monoclinic indium monoselenide | PET-OMAD-S+D3(BJ) (machine-learned potential) (remark: doubtful: it relaxed to a cell whose proportions differ from the given one's by over 8%) | cell volume per atom: 23.8 Å3/atom
Sn4S5Te2Se (#8) | PBE | cell volume per atom: 27.6 Å3/atom
GeCSi6 (#6) | PBEsol | cell volume per atom: 17.4 Å3/atom
Ti2Hf2C3N (#166) | PET-OMAD-S (machine-learned potential) | cell volume per atom: 10.9 Å3/atom
scandium tantalate (ScTaO4) (#109) | PBEsol | cell volume per atom: 11.7 Å3/atom
InGaO3 (#161) | PET-OMAD-S+D3(BJ) (machine-learned potential) | cell volume per atom: 10.9 Å3/atom [observed: InGaO3 (P63/mmc): volume = 11.42 Å³/atom (diffraction)]
β-lithium gallate | MACE-MPA-0+D3(BJ) (machine-learned potential) | cell volume per atom: 10.9 Å3/atom [observed: volume = 10.75 Å³/atom (diffraction)]
scheelite-type zirconium germanate | PET-OMat-S (machine-learned potential) | cell volume per atom: 10.8 Å3/atom [observed: volume = 10.41 Å³/atom (diffraction)]